## ZnGa2GeN4 in I-42m, +3% biaxial strain in the (001) plane
LDA results
calculated bandgap energy: 1.51 eV
expt.: unstrained ZnGa2GeN4 (alloy, P63mc): band gap 3.02 eV